Cs2NaAlCl6 (space group Fm-3m) by HSE06 => calculated smallest direct gap 5.496 eV
cubic CsRbAuCl (space group F-43m) by HSE06 => calculated smallest direct gap 4.035 eV
rhombohedral Cd3In2O6 (space group R3m) by r²SCAN => calculated smallest direct gap 0.448 eV
trigonal GaGeO3 (space group P-31m), uniaxially strained by -2.4% along [11-20] by DD-PBE0 => calculated smallest direct gap 5.117 eV
monoclinic ScBiSb2Se2Te4 (space group Pm), (010) biaxial strain, ε = +1.5% by HSE06+D3(BJ) => calculated smallest direct gap 1.256 eV
gamma-InSe (space group R3m), +4.5% shear strain between [1-100] and [0001] by LDA => calculated smallest direct gap 0.210 eV; vs lab value: unstrained InSe (rhombohedral, R3m): smallest direct gap = 1.35 eV
tetragonal platinum(II) sulfide (PtS) (space group P42/m), uniaxially strained by -4.5% along [110] by HSE06 => calculated smallest direct gap 1.185 eV; vs lab value: unstrained PtS (P42/mmc): optical gap = 1.4 eV (at an unstated temperature, by diffuse reflectance)
cubic calcium telluride (CaTe) (space group F-43m) by HSE06 => calculated smallest direct gap 3.887 eV